Computed values

Calculations on the Se_{F} defect in a sheet of uranyl fluoride (on 1 of 14 sublattice sites) with BEEF-vdW (remark: doubtful: the result may have an error that comes from the set-up or the analysis) yield a valence band maximum below the vacuum level of 8.20 eV.

Calculations on the Ga_{Tl} defect (site 1 of 2) in cubic FrTlCl₃ (Fm3̄m, cubic) (on 1 of 8 sublattice sites) with PET-MAD-S 1.6 (machine-learned potential) yield an energy of substitution of -1.27 eV.

Calculations on monoclinic Ba₄Mg₄Bi₂SbAsH₄ (Pm, monoclinic) with MS-PBEl yield an average volume per atom of 26.2 Å³/atom.

Calculations on the Zn_{Mg} defect in cubic Ba₂MgMoO₆ (Fm3̄m, cubic) (on 1 of 4 sublattice sites) with HSE06 yield a calculated largest E_g near the Fermi energy of 3.475 eV and a calculated occupied-unoccupied gap of 3.475 eV. In experiments on undoped Ba2MgMoO6 (Fm-3m), the band gap is 2.7 eV (powder, diffuse reflectance).

With r2SCAN+SOC, we obtain for rhombohedral Ba₂IrCu (R3m, rhombohedral) a near-Fermi-level density of states (DOS, window half-width ≈ 0.4 eV) of 0.652 states/eV per atom.

Calculations on tetragonal ScNb₈ (I4/mmm, tetragonal) with PET-OMAD-S (machine-learned potential) yield a ΔE_f of 0.06 eV per atom.

Calculations on the Cl_{O} defect (site 2 of 3) in orthorhombic NaLi₂AsO₄ (Pmn2₁, orthorhombic) (on 1 of 16 sublattice sites) with MACE-MPA-0 (machine-learned potential) yield an energy of substitution of 2.40 eV.

Calculations on a neutral H interstitial in VS (P-6m2) (36-atom cell, S-rich) with PET-OMat-S (machine-learned potential) yield an E_form of 0.53 eV.

Calculations on the (010) face of orthorhombic BeGeN₂ (Pna2₁, orthorhombic) (14.8 Å slab) with HSE06 yield a calculated electronic band gap of 4.03 eV. Experimentally, bulk BeGeN2 (Pmc21) has a band gap of 4.9 eV (powder, diffuse reflectance).

Calculations on SrLaPt2P2 (P-3m1) with r2SCAN yield a unit-cell parameter a of 4.174 Å and a c lattice constant of 8.595 Å.

Calculations on the La_{Mo} defect in 2H-molybdenum disulfide (P6₃/mmc, hexagonal) (on 1 of 8 sublattice sites) with RS-DDH (remark: doubtful) yield a total magnetic moment per cell of 1.5 μB and a largest local magnetic moment (spin contribution) of 0.346 μB.

With LDA, we obtain for the (001) surface of KNaRu2O6 (C2/c) (13.7 Å film) (remark: not the ground state) an electron affinity χ of 4.29 eV.

Calculations on the H_{F} defect (site 1 of 3) in monoclinic sodium hexafluoroscandate (on 1 of 24 sublattice sites) with PBEsol yield a calculated largest E_g near the Fermi energy of 4.814 eV and a calculated occupied-unoccupied gap of 4.814 eV.

With r2SCAN, we obtain for hexagonal Ba₂PtCuSb₂ (P6̄m2, hexagonal) (remark: doubtful) a near-Fermi-level density of states (DOS, window half-width ≈ 0.4 eV) of 0.342 states/eV per atom.

With r2SCAN, we obtain for the (0001) face of rhombohedral Sc₂Pd₂Sn (R3̄m, rhombohedral) (4.9 Å slab) a nearest-neighbor distance averaged over all atoms of 2.732 Å, a slab thickness d between the centres of the outermost atoms of 3.331 Å and a minimum atomic pair distance r_min of 2.700 Å.

Calculations on the (110) surface of Ca4AgCuN2 (Amm2) (4.3 Å film) with HISS yield a calculated electronic band gap of 0.00 eV.

Calculations on SrIr2Si2 (P4/nmm) with HSE06 yield a calculated electronic band gap of 0.00 eV.

Calculations on the V_{Se}⁰ defect (site 3 of 3) in rhombohedral La₈Ge₃Se₅ (R3̄m, rhombohedral) (32 atoms per supercell, pure elements as reference) with r2SCAN+SOC (remark: doubtful: it includes the strain energy of another functional's geometry) yield an E_form of 5.12 eV.

With r2SCAN, we obtain for cubic dysprosium monoselenide (Fm3̄m, cubic) an average volume per atom of 25.4 Å³/atom.

With HSE06, we obtain for the Se_{W} defect in monoclinic barium tungstate (C2/c, monoclinic) (on 1 of 4 sublattice sites) a calculated largest E_g near the Fermi energy of 6.506 eV and a calculated occupied-unoccupied gap of 6.506 eV.

With r2SCAN, we obtain for O substituting for N in Ta2CN (Cmc21) (1 in 8) a near-Fermi-level density of states (DOS, window half-width ≈ 0.4 eV) of 0.469 states/eV per atom.

Calculations on the (010) surface of PtNi2 (Cmcm) (11.0 Å film) with r2SCAN yield a near-Fermi-level density of states (DOS, window half-width ≈ 0.2 eV) of 1.019 states/eV per atom and a largest local magnetic moment (spin contribution) of 0.959 μB.

Calculations on monoclinic TlHfSe₂Cl (P2₁/m, monoclinic) with PET-MAD-S 1.6 (machine-learned potential) yield a compression modulus of 29 GPa.

Calculations on a (110) film of PtNiAl2 (about 8 Å thick, with Ga for the outermost Al) with HSEsol yield a calculated electronic band gap of 0.00 eV.